DFT results

NdIrGe₂ (#71); r²SCAN; energy of formation -0.87 eV/atom
Ca₃Si₂P₂N₈ (#81); r²SCAN; energy of formation -1.26 eV/atom
Th₂O₂NF (#160); HSE06; energy of formation -3.48 eV/atom
OsRh₂Ir₂ (#12); r²SCAN; energy of formation 0.00 eV/atom
CsPd₂PbSn (#107); PBE; energy of formation -0.28 eV/atom
cubic HgF₂; r²SCAN; energy of formation -1.61 eV/atom; vs lab value: formation enthalpy = -422.6 kJ/mol (cubic, 298 K)
PbInCl₇ (#12); r2SCAN+rVV10; energy of formation -1.12 eV/atom
TaVO₅ (#14); r2SCAN+rVV10; energy of formation -2.83 eV/atom
CsCl-type TiRe; PBE; energy of formation -0.38 eV/atom
YHCl (#166); vdW-DF-cx; energy of formation -1.57 eV/atom
CsTh2Te6 (Amm2); PBE; energy of formation -1.12 eV/atom
ThCu₂AsN (#63); r²SCAN; energy of formation -0.79 eV/atom
ThOCl₂ (#160); r2SCAN+rVV10; energy of formation -3.20 eV/atom; vs lab value: ThOCl2 (Pbam): formation enthalpy = -1232.2 kJ/mol (298 K)
NaNi₂MnO₆ (#146); r2SCAN+U; energy of formation -1.24 eV/atom
EuRu₂P₂ (#139); r²SCAN; energy of formation -1.08 eV/atom
TbAuGe (#186); r²SCAN; energy of formation -0.94 eV/atom
HfTe₃ (#11); r2SCAN+rVV10; energy of formation -0.73 eV/atom
CsAuF₆ (#166); r²SCAN; energy of formation -1.70 eV/atom
Td-TaIrTe₄; optB86b-vdW; energy of formation -0.34 eV/atom
BaReRuP₂ (#119); PBE; energy of formation -0.74 eV/atom
MgPd₂Sn (#123); r²SCAN; energy of formation -0.63 eV/atom
K4O(SO4) (I-4); r²SCAN; energy of formation -1.70 eV/atom
LiInF₄ (#60); r²SCAN; energy of formation -2.95 eV/atom
L12 ScAl₃; r2SCAN+rVV10; energy of formation -0.48 eV/atom; vs lab value: formation enthalpy = -174 kJ/mol (L12 ordered cubic, 300 K)
LaMo6Se8 (R-3); r²SCAN; energy of formation -0.89 eV/atom
Mg2RhAu (P4/mmm); LDA; energy of formation -0.58 eV/atom
CeCuAs₂ (#129); r2SCAN+rVV10; energy of formation -0.96 eV/atom
La₂Ir₃Ga (#166); r²SCAN; energy of formation -0.80 eV/atom
vacancy-ordered double perovskite K₂PdCl₆ (#225); HSE06+D3; energy of formation -1.37 eV/atom; vs lab value: formation enthalpy = -1.367 eV/atom (single crystal, 298 K)
Rh₃PbGe₂ (#191); r²SCAN; energy of formation -0.39 eV/atom
KLaPt₄ (#216); r2SCAN+rVV10; energy of formation -0.80 eV/atom
HfHg (P4/nmm), no spin; r²SCAN; energy of formation -0.08 eV/atom